We ran PBE on a two-dimensional crystal of PbSeO₃ (+1.5% biaxial strain in its plane) and found that its ionization potential (IP) is 5.6 eV. We ran PBE+D3(BJ) on SbTaCl8 [P2] and found that its minimum optical phonon frequency ω_min at the Γ point (imaginary modes negative) is 18.07 cm⁻¹. When BaCrSb₂ [I4/mmm] is calculated with SevenNet-l3i5 (machine-learned potential) (remark: doubtful: it relaxed to a cell whose proportions differ from the given one's by over 8%), the minimum optical phonon frequency ω_min at the Γ point (imaginary modes negative) is -86.40 cm⁻¹. When a two-dimensional crystal of W₂MoS₄Se₂ (+4% biaxial strain in its plane) is calculated with PBEsol, the harmonic mean of the directional hole effective masses is 1.558 m0, the strain energy Es is 45.05 meV/atom and the mean normal membrane stress (tension positive) is 5.813 N/m. We ran PET-OMat-S (machine-learned potential) on Zn2AsBr [R3m] (+2.25% shear strain between [0001] and [1-100]) (remark: doubtful: it relaxed to a cell whose proportions differ from the given one's by over 8%; without LO-TO splitting) and found that its top zone-centre optical mode is 256 cm⁻¹. When YNi₉Ga₄ [I4/mcm] is calculated with PBE, the maximum atom-resolved spin moment is 0.000 Bohr magnetons. We ran MACE-MPA-0 (machine-learned potential) on In2AlGaAs4 [P3m1] and found that its cell volume per atom is 27 Å³ per atom. We ran LDA on TaMo₃S₈ [Imm2] (+3% biaxial strain in the (010) plane) and found that its cell volume per atom is 18 Å³ per atom. We ran LDA on MnFe₂CoNi₈ [Pmmm] and found that its net spin moment is 1.2 μB per atom. We ran PW91 on LiAsCr₄O₈ [Imm2] and found that its cell volume per atom is 11 Å³ per atom. We ran EAM (force field) on FePtPdNi [Cmmm] (+0.75% biaxial strain in the (001) plane) and found that its strain energy Es is 1.173 meV/atom and its average in-plane stress (tensile positive) is 1.956 GPa. When ZrSnGeSi₃N₈ [R3m] (+2.4% uniaxial strain along [0001]) is calculated with GLLB-SC, the harmonic mean of the directional hole effective masses is 0.449 m0. When GeSi₂O₆ [C2] (+2.4% biaxial strain in the (001) plane) is calculated with PW91, the calculated band gap is 4.8 eV. We ran LDA on AgFeNiAl [F-43m] (on the lattice of RuFeNiAl) and found that its density of electronic states g(E) within roughly 0.2 eV on either side of the Fermi level is 0.958 states/eV per atom, its mean Fermi velocity ⟨vF⟩ is 2.873 10⁵ m/s, its spin polarization ratio near the Fermi energy is -62.08 % and its maximum atom-resolved spin moment is 2.534 Bohr magnetons. We ran HSEsol on a two-dimensional crystal of ZrS₂ and found that its calculated minimum direct band gap is 2.540 eV. When Sc3AlO6 [R3] is calculated with SevenNet-l3i5 (machine-learned potential), the C44 is 85.45 GPa, the isotropic Poisson ratio (VRH) is 0.296, the speed of sound (longitudinal, polycrystalline) is 8.656 km s⁻¹, the polycrystalline transverse sound velocity is 4.657 km s⁻¹ and the Debye temperature from elastic constants is 694.3 K. When NbRu₂Al [P4/mmm] (+2.4% uniaxial strain along [100], other dimensions held) is calculated with MACE-MPA-0 (machine-learned potential), the strain energy Es is 10.63 meV/atom and the applied uniaxial stress (σ > 0 for tension) is 9.139 GPa. We ran r2SCAN on Li2Sr6SbAsO12 [R-3] (+0.8% biaxial strain in the (11-20) plane) and found that its average electron effective mass is 0.45 m0. When Nb3Cr2N5 [C2/m] is calculated with PBEsol, the net spin moment is 0.5 μB per atom. When Al₅GaP₆ [P31m] (+1.6% biaxial strain in the (0001) plane) is calculated with GFN1-xTB (tight binding), the minimum optical phonon frequency ω_min at the Γ point (imaginary modes negative) is 89.28 cm⁻¹. When GeZr₄O₁₀ [I4/mmm] is calculated with MACE-MPA-0 (machine-learned potential), the enthalpy of formation is -3.0 eV per atom. When Cu₃Mn [Pmmm] (+3% biaxial strain in the (001) plane) is calculated with PBEsol, the cell volume per atom is 12 Å³ per atom. When KSb₂ [C2/m] is calculated with r2SCAN, the cell volume per atom is 37 Å³ per atom. In the lab, VN (Fm-3m) shows a volume of 8.82 Å³/atom (293 K, diffraction). When VN [P6₃/mmc] (started as NiAs type) is calculated with PET-OMat-S (machine-learned potential), the cell volume per atom is 9 Å³ per atom.